First-principles data

rev-vdW-DF2 run on PtNiF₂ (R3̄m, #166), +1.2% biaxial strain in the (0001) plane finished: volume = 14.5 Å³/atom
DFT-PBEsol run on Sc₅As₄Se (Immm, #71) finished: volume = 19.8 Å³/atom
r2SCAN+D3(BJ) run on C₁₀H₂₄Cu₂N₄O₈ (P1̄, #2), at 2 GPa (remark: not the ground state) finished: volume = 7.6 Å³/atom; vs lab value: C10H24Cu2N4O8 (P-1) at ambient pressure: volume = 8.57 Å³/atom (123 K, diffraction)
DFT-PBEsol run on ordered Rb₁.₅Na₀.₅AgBi (Pm, #6) finished: volume = 35.6 Å³/atom
DFT-r2SCAN run on In₄SnC₂Se (P6̄m2, #187) finished: volume = 19.1 Å³/atom
DFT-HSE06 run on Ca₂HfO₄ (I4/mmm, #139) finished: volume = 14.1 Å³/atom
vdW-DF2 run on disilicon hexabromide (R3̄, #148) finished: volume = 34.4 Å³/atom; vs lab value: SiBr3 (C2/m): volume = 33.76 Å³/atom (173 K, diffraction)
rVV10 run on C₃H₂₀N₄Te₁₀ (Fmm2, #42) finished: volume = 18.8 Å³/atom
DFT-PBEsol run on WMoRuCu (Pmm2) finished: volume = 14.0 Å³/atom
HISS run on Ti4CrN4 (I4/m), +3.6% biaxial strain in the (001) plane finished: volume = 10.8 Å³/atom
PET-OMAD-S (machine-learned potential) run on post-perovskite magnesium metagermanate, -1% biaxial strain in the (100) plane finished: volume = 9.0 Å³/atom; vs lab value: unstrained MgGeO3 (C2/c): volume = 10.88 Å³/atom (293 K, diffraction)
DFT-r2SCAN run on IrAl (P2₁3, #198) finished: volume = 14.0 Å³/atom
r2SCAN+SOC run on molybdenum mononitride (P6₃/mmc, #194) finished: volume = 10.0 Å³/atom; vs lab value: MoN (P63mc): volume = 10.01 Å³/atom (diffraction)
DFT-PBEsol run on MgFePd₆ (P4/mmm, #123), +1% biaxial strain in the (001) plane finished: volume = 14.5 Å³/atom
r2SCAN+rVV10 run on Ag₂CuAl₂ (I4mm, #107) finished: volume = 15.2 Å³/atom
PET-MAD-S 1.6 (machine-learned potential) run on LaCuSe (P4/nmm, #129) finished: volume = 25.4 Å³/atom
DFT-PBEsol run on TaW₅Mo (Fmm2, #42), -1.5% biaxial strain in the (001) plane finished: volume = 15.6 Å³/atom
DFT-r2SCAN run on Mg₂Co₂Sn (P4/mbm, #127) (remark: doubtful) finished: volume = 17.0 Å³/atom
DFT (LDA) run on carbon bisulfide (P4₂/mnm, #136) finished: volume = 23.0 Å³/atom
HSE06+D3 run on Sb2AsS2 (C2/m), +0.75% biaxial strain in the (001) plane finished: volume = 24.3 Å³/atom; vs lab value: unstrained Sb2AsS2 (C2/m): volume = 24.04 Å³/atom (diffraction)
PET-OMat-S (machine-learned potential) run on Pb₃Cd₃SSe₅ (P3m1, #156) finished: volume = 26.2 Å³/atom
PET-OMat-S (machine-learned potential) run on MnGe₂ (I4/mmm, #139) finished: volume = 13.9 Å³/atom
DFT-r2SCAN run on ordered Zn₀.₆Hg₀.₄Se₀.₂Te₀.₈ (R3m, #160) finished: volume = 30.1 Å³/atom
rMS-RPBEl run on Zr2Ta3Cr (R-3m), +2.4% uniaxial strain along [1-100] finished: volume = 18.9 Å³/atom
DFT-r2SCAN run on SrCa₂Te₃ (C2/m, #12), C2/m order finished: volume = 34.3 Å³/atom
DFT-r2SCAN run on Na5NpO6 (C2/m), +2.25% biaxial strain in the (100) plane finished: volume = 13.3 Å³/atom; vs lab value: unstrained Na5NpO6 (C2/m): volume = 13.07 Å³/atom (298 K, diffraction)
DFT-PBEsol run on cubic perovskite barium bismuth oxide, at 6 GPa finished: volume = 15.8 Å³/atom; vs lab value: BaBiO3 (C2/m) at ambient pressure: volume = 16.42 Å³/atom (diffraction)
DFT-PBEsol run on cubic aluminium nitride (F4̄3m, #216) finished: volume = 10.6 Å³/atom; vs lab value: AlN (P63mc): volume = 10.43 Å³/atom (diffraction)
PET-OMat-S (machine-learned potential) run on CoNi₄Au₃ (Cmmm, #65) finished: volume = 13.5 Å³/atom
SevenNet-0 (machine-learned potential) run on Zn7S3Te4 (R3m) finished: volume = 25.4 Å³/atom
DFT-r2SCAN run on HfCoNiSi₂ (Cccm, #66), +2.4% biaxial strain in the (001) plane finished: volume = 13.6 Å³/atom
PET-OMAD-S (machine-learned potential) run on SrY4Se5 (R-3m) finished: volume = 24.1 Å³/atom